At the at 0 K, r2SCAN level, Nowotny–Juza LiZnN shows a max. clamped EO coefficient r_ij of 5.79 pm/V, a maximum clamped electro-optic figure of merit n³r of 94.5 pm/V and a maximum ratio of clamped n³r to the dielectric constant in the field direction of 6.49 pm/V. According to r²SCAN, RuSb (space group P213) has a total magnetic moment per atom of 0.00 μB per atom. At the HSE06 level, CaCl₂ (space group C2/m) shows a total magnetic moment per atom of 0.00 μB per atom. According to r2SCAN+rVV10, Li₃Bi₃Se₂S₄ (space group C2/m) has a crystallographic density D_x of 5.83 g/cm3, an energy above the convex hull of competing phases of 11 meV/atom and an atomisation energy per atom of 3.36 eV/atom. At the at 0 K, r2SCAN level, K₂NbO₃(OH) (space group Cm) shows a max. clamped EO coefficient r_ij of 75.03 pm/V, a maximum clamped electro-optic figure of merit n³r of 557.1 pm/V and a maximum ratio of clamped n³r to the dielectric constant in the field direction of 15.79 pm/V. According to r²SCAN, FeOsIr₄ (space group P4/mmm) has an E_f of -0.04 eV/atom. According to r²SCAN, La₂CCl (space group R3̄m) has a theoretical bandgap of 0.00 eV. According to r²SCAN, Rb₂TlI₃ (space group P3̄m1) has an atomic volume of 41.5 Å³ per atom. At the HSE06 with spin-orbit coupling level, Ba2SbTe2F3 (space group P3m1) shows a valley splitting Δ_v of the valence band edge at the HSE06 level of 94 meV and a HSE06+SOC band gap indirectness (E_dir − E_g) of 0.49 eV. According to r²SCAN, Tb₂Mg₃Si₃O₁₂ (space group Iba2) (remark: without LO-TO splitting) has a top zone-centre optical mode of 1021 1/cm. At the the Bethe-Salpeter equation for an X-ray absorption spectrum (on r2SCAN's bands) level, (HF)₄(NF₃) (space group P1) shows a N K-edge XANES first-peak cross section (BSE) of 25.602 Mb. At the r²SCAN level, BaCdTi₂O₆ (space group R3) shows an atomic volume of 12.2 Å³ per atom. According to r2SCAN+rVV10, Na₃AuO (space group Pm3̄m) has a crystallographic density D_x of 5.10 g/cm3, an energy above the convex hull of competing phases of 52 meV/atom and an atomisation energy per atom of 2.91 eV/atom. According to r2SCAN+U, CaCo₂O₄ (space group P2₁/m) (temperature: 300) has a maximum directional κ_L at 300 K from the r2SCAN+U phonon Boltzmann transport equation of 40.55 W m⁻¹ K⁻¹, a smallest eigenvalue of the κ_lat tensor (r2SCAN+U, T = 300 K) of 15.82 W m⁻¹ K⁻¹, a κ_lat anisotropy (most conductive over least conductive direction) at T = 300 K calculated with r2SCAN+U of 2.6, an average κ_L at 300 K without isotope scattering (r2SCAN+U, phonon BTE) of 31.41 W m⁻¹ K⁻¹, a mode-averaged phonon linewidth normalized by frequency at 300 K in r2SCAN with a Hubbard U correction of 0.5 % and a coherence fraction κ_C/κ_L at 300 K (r2SCAN+U, BTE) of 1 %. At the r²SCAN level, BaMgTa₂O₆ (space group R3) shows an E_f of -2.83 eV/atom. According to r²SCAN, Co₂NiSi₆ (space group P3̄m1) has a total magnetic moment per atom of 0.00 μB per atom. At the HSE06 level, NaAsS₂ (space group Cc) shows a theoretical E_g^dir of 2.36 eV. Experimentally, NaAsS2 (P21/c) has a band gap of 2.23 eV. At the DD-r2SCANH with spin-orbit coupling level, CaYAlO4 (space group I4mm) shows a DD-r2SCANH minimum direct gap minus fundamental gap of 0.60 eV. According to HSE06 with spin-orbit coupling, Ba₃Pb₂Se₂ (space group R3̄m) has an energy gap E_g from HSE06 with spin-orbit interaction of 0.00 eV and a topological bandgap E_g,topo (HSE06) of 0.00 eV. According to r²SCAN, Li₂BeBrCl₃ (space group R3̄) has a crystallographic density D_x of 2.06 g/cm3, an energy above the convex hull of competing phases of 34 meV/atom and an atomisation energy per atom of 3.51 eV/atom. At the r²SCAN level, MgPtGa₂ (space group F4̄3m) shows an E_f of -0.32 eV/atom. According to r2SCAN with spin-orbit coupling, BiSbTeS2 (space group R3m) has a r²SCAN bandgap E_g with SOC of 0.31 eV. At the derived from a calculation of masses (PBEsol's bands fitted to HSE06's, with spin-orbit coupling) level, MgAl3Te4I (space group P3m1) (carriers: electrons) shows a HSE06 limited electron DOS mass of 1.69 mₑ. According to optB86b-vdW, InO(OH) (space group Pmn2₁) has a total magnetic moment per atom of 0.00 μB per atom. According to r²SCAN, DyMg₅CuAg₃ (space group P4mm) has an atomic volume of 19.3 Å³ per atom. According to r²SCAN, InSbSe₃ (space group R3m) has a crystallographic density D_x of 5.74 g/cm3, an energy above the convex hull of competing phases of 21 meV/atom and an atomisation energy per atom of 2.98 eV/atom. When InSbSe3 (α, orthorhombic) is measured, the density is 6.16 g/cm³. According to r²SCAN, Th₂SbO₃ (space group I4/mmm) has a total magnetic moment per atom of 0.00 μB per atom. At the HSE06 level, CsTaO₃ (space group Pmma) shows a theoretical bandgap of 3.96 eV. According to PBEsol, YFe₂SiC (space group Cmcm) has an E_f of -0.61 eV/atom. According to an independent-particle absorption spectrum (r2SCAN+rVV10, shifted to HSE06's gap), In2ZrBr6 (space group I4/m) has a birefringence value (Δn) at λ = 589 nm of 0.013, a real part of the complex refractive index at 589 nm of 2.39 and a theoretical absorption onset relative to the band gap of 0.29 eV. According to r2SCAN+rVV10, Rb₂PdAs₂ (space group Cmcm) has an atomic volume of 30.0 Å³ per atom. At the r2SCAN+rVV10 level, CuAuI₂ (space group I4̄2d) shows a hole effective mass in the heaviest direction of 0.76 mₑ, a vertical energy spacing from the valence band edge to the next band below of 0.02 eV, a minimum energy separation to the next conduction band for states near the CBM of 1.62 eV and a minimum splitting between the top two valence bands near the VBM of 0.00 eV.